{"formula": "LaBN2", "sg": "P2_1", "xc": "HSE06", "computed Eg (direct) [eV]": 2.93}
{"formula": "SrO2", "sg": "P3121", "xc": "r2SCAN+rVV10", "volume [Å^3/atom]": 15.1, "measured": "SrO2 (I4/mmm): volume 13.76 Å³/atom (diffraction)"}
{"formula": "BeTiGe", "sg": "P6_3/mmc", "case": "spin-orbit: if heavy", "xc": "r2SCAN", "minimum over directions of the phonon-limited resistivity ρ at room temperature (r2SCAN, with SOC correction if any) [μΩ-cm]": 16.44, "maximum-to-minimum directional resistivity ratio from r2SCAN with any spin-orbit coupling correction": 1.16, "phonon-limited electrical resistivity at 77 K from the Ziman formula [μΩ-cm]": 1.68, "temperature coefficient of the phonon-limited resistivity at room temperature (r2SCAN, with any spin-orbit correction) [% per K]": 0.413, "r2SCAN Drude scattering time τ of electrons at room temperature, including any SOC correction [fs]": 33.8, "Drude plasma energy at the r2SCAN level, with any correction for the spin-orbit interaction [eV]": 2.83}
{"formula": "Ba2SiSb4", "sg": "C2/m", "xc": "Boltzmann equation in r2SCAN", "remark": "without scattering by electrons", "κL anisotropy (max/min) at room temperature from the r²SCAN phonon BTE": 2.14, "minimum over directions of the lattice thermal conductivity κl at room temperature from r2SCAN Boltzmann transport [W/m·K]": 0.72, "Tr(κL)/3 at room temperature from DFT (r2SCAN) and the Boltzmann transport equation [W/m·K]": 1.11}